Computed values

According to PBE, 3R-silver indium oxide has an elastic constant C33 of 277.8 GPa and an elastic constant C44 of 12.06 GPa.

According to r²SCAN, Na₄Cr₃FeO₈ (sodium chromium iron oxide) (No. 5) has a magnetic moment per atom of 0.12 μB/atom.

At the LDA level, zirconium trisulfide (No. 11) (-2% biaxial strain in the (001) plane) shows a V/N of 19.0 Å³/atom.

At the PBE level, PbSi₇C₈ (No. 156) (-3% uniaxial strain along [0001]) (remark: doubtful: the gap is so narrow that the bands may be crossed or inverted) shows a calculated energy band gap of 0.09 eV.

According to r²SCAN, CuFeNi₄O₈ (copper iron nickel oxide) (No. 216) has a largest atomic spin magnetic moment of 3.890 Bohr magnetons.

According to r²SCAN+rVV10, BaTi₃O₆ (barium titanium oxide) (No. 123) has a calculated energy band gap of 0.00 eV.

At the MS2 level, intermetallic KPdIn (No. 216) shows an average DOS within approximately ±0.2 eV of the Fermi level of 0.535 states/eV per atom.

At the PBE level, NaWOH₃ (No. 2) shows an average DOS within approximately ±0.4 eV of the Fermi level of 0.265 states/eV per atom.

According to SevenNet-0 (machine-learned potential), intermetallic CrFeZnTl (No. 99) (remark: not the ground state) has a frequency of the lowest Γ-point optical mode (negative values denote imaginary frequencies) of 66.70 cm^-1.

At the MACE-MPA-0 (machine-learned potential) level, fluorite-type barium chloride (+1.5% uniaxial strain along [001]) shows a strain energy Es of 0.925 meV/atom and a stress along the uniaxial loading direction (positive for tension) of 0.579 GPa.

According to TPSS, La₂PbHfO₆ (lanthanum lead hafnium oxide) (No. 123) (remark: doubtful: it includes the strain energy of another functional's geometry) has a ΔHf of -2.42 eV per atom.

At the rev-vdW-DF2 level, 3R-TaSe2 (R3m) (started as R3m (form 1)) (remark: doubtful: it includes the strain energy of another functional's geometry) shows a ΔHf of -0.81 eV per atom.

At the PBE level, CoPt₃Si₈ (cobalt platinum silicide) (No. 65) (+3% uniaxial strain along [001]) shows a calculated energy band gap of 0.00 eV.

According to PBEsol, Ga3V3As8 (P-6) has a calculated density of 4.920 g/cm3, a ⟨dNN⟩ of 2.392 Å, a length of lattice vector a of 9.986 Å, a lattice constant c of 3.758 Å and an average of the 3 shortest interatomic distances from the As site of 2.432 Å.

In experiments on Pd (Fm-3m), the volume is 14.75 Å³/atom (diffraction). According to CHGNet 0.3.0 (machine-learned potential), Pd (Fm-3m) has a V/N of 15.4 Å³/atom.

According to PBE, YRuB (yttrium ruthenium boride) (No. 189) has a calculated energy band gap of 0.00 eV.